Crystal, Space group, System, Functional, Remark, Result, experimental value
BaCr₂O₅, Pmmn, uniaxially strained by +1.5% along [001], MACE-MPA-0 (machine-learned potential), -, V/N 15.2 Å³/atom, -
YFeIrSi₂, I-4m2, -, PBEsol, -, incompressibility 172 GPa, -
AgInTeS, I2₁2₁2₁, uniaxially strained by +2% along [100], PBEsol, -, "E_strain 0.798 meV/atom; uniaxial stress (+ tensile, − compressive) 0.474 GPa", -
Fe3Ni, P2/m, +1% uniaxial strain along [100], MEAM (force field), -, V/N 11.7 Å³/atom, -
Pb₂CaNSb, P4/mmm, -, PET-OMat-S (machine-learned potential), -, heat of formation -0.14 eV/atom, -
Zr₅Si₄, R-3m, ε_biax = +0.75% in the (0001) plane, SG4, doubtful, E_strain 0.573 meV/atom, -
NiCoAl₄, P3m1, -, PET-OMat-S (machine-learned potential), -, V/N 13.7 Å³/atom, -
TaAgZn₆, P4/mmm, -, LDA, -, calculated band gap 0.00 eV, -
Ag₂HgGeSSe₃, Cm, -, LMBJ, -, calculated lowest direct band-gap energy E_dir 0.726 eV, -
Zn₂SnGeP₄, C2, I-4 ordered phase, HSE06, -, unit-cell parameter a 7.875 angstrom; unit cell dimension b 11.04 angstrom; c-axis lattice parameter 5.566 angstrom; ρ_calc 4.328 g/cm3; ⟨dNN⟩ 2.372 angstrom, -
orthorhombic CsPbBr3, Pnma, -1.6% uniaxial strain along [010], MGGAC, -, calculated band gap 3.73 eV, -
TeO3, R-3c, -0.8% uniaxial strain along [0001], revTPSS, -, calculated band gap 1.77 eV, unstrained TeO3 (R-3c): band gap = 3.1 eV (reanalysis of a published diffuse reflectance spectrum)
Ti₄PtAl₅, P4/mmm, -, OFR2, doubtful: it includes the strain energy of another functional's geometry, heat of formation -0.54 eV/atom, -
C₁₀H₆Te₂, P-1, ε_biax = -2.4% in the (001) plane, r2SCAN+D4+SOC, -, me* 1.71 m_e, -
TiRhPdGa, F-43m, on the lattice of MnRhPdGa, PBEsol+DMFT, -, calculated band gap 0.00 eV, -
C₂H₆Cl₂SO, P2₁, -, rVV10, -, wavenumber of the lowest-lying optical phonon at the Brillouin zone centre (negative if imaginary) 30.91 cm-1, -
HfPd9Si2, P4/mmm, -, BEEF-vdW, -, V/N 15.4 Å³/atom, -
PuGa, Pm-3m, -, v2-sregTM, -, magnetic moment 2.70 μB/atom, -
LiLa₂AuO₂Te₂, P-4m2, in the LiLa₂AuO₂Se₂ lattice, MACE-MPA-0+D3(BJ) (machine-learned potential), -, polycrystalline shear modulus in the Voigt-Reuss-Hill approximation 23.52 GPa; isotropic Young's modulus in the Voigt–Reuss–Hill (VRH) scheme 65.87 GPa; elastic stiffness coefficient c11 190.7 GPa; elastic stiffness coefficient c12 95.42 GPa; elastic stiffness coefficient c13 97.24 GPa; elastic stiffness coefficient c33 102.9 GPa, -
β-krypton difluoride, -, under 4 GPa pressure, r2SCAN+D3(BJ), -, reciprocal of the direction-averaged inverse hole effective mass 1.661 m_e, -
MgTi₃Co₄, R-3m, -, LDA (VWN), -, density of states within about 0.2 eV of the Fermi energy 0.920 states/eV per atom; spin polarization around the Fermi energy 13.20 %; highest spin magnetic moment among all atomic sites 0.430 Bohr magnetons, -
LiRhSi₂, P4/nmm, -, HSE06, -, V/N 14.3 Å³/atom, -
CdAsP, C2, -, r²SCAN, -, density of states within about 0.2 eV of the Fermi energy 0.283 states/eV per atom, -
TlInCl₆, C2, ε_biax = -3.6% in the (001) plane, r2SCAN+D3(BJ), -, E_strain 13.42 meV/atom; average of the two in-plane principal stresses (tension taken as positive) -2.163 GPa, -
MgGeAl₂In₂Se₈, Cm, -, MACE-MPA-0 (machine-learned potential), -, V/N 25.1 Å³/atom, -
CuFeBr2I2, P1, -1% biaxial strain in the (010) plane, r2SCAN+rVV10, doubtful, reciprocal of the direction-averaged inverse hole effective mass 1.596 m_e, -
C₆H₄BCl₃N₂Se, C2/m, -, r2SCAN+D3(BJ), -, calculated lowest direct band-gap energy E_dir 1.817 eV, -
Ge₃SiC₄, P-6m2, uniaxially strained by +2% along [11-20], r2SCAN+rVV10, -, unit-cell parameter a 3.184 angstrom; c-axis lattice parameter 13.75 angstrom; ρ_calc 3.993 g/cm3; ⟨dNN⟩ 1.841 angstrom; shortest bond length from Si to its first coordination sphere 1.837 angstrom; maximum first-shell Si–neighbour separation r_max 1.857 angstrom, -
Cd₂SeTe, P4/nmm, -, LDA, doubtful: it includes the strain energy of another functional's geometry, heat of formation -0.31 eV/atom, -
CoMo₂Ru₃, P-6m2, in the WMo₂Ru₃ lattice, r²SCAN, -, magnetic moment 0.38 μB/atom, -
Sr2RuAlO6, Fm-3m, +2% biaxial strain in the (001) plane, MACE-MPA-0 (machine-learned potential), not the ground state, V/N 12.1 Å³/atom, -
MgZnSe₂, Pmn2₁, -, PBEsol, doubtful: it relaxed to a cell whose proportions differ from the given one's by over 8%, E − E(I-42d ordering) 0.138 meV/atom, -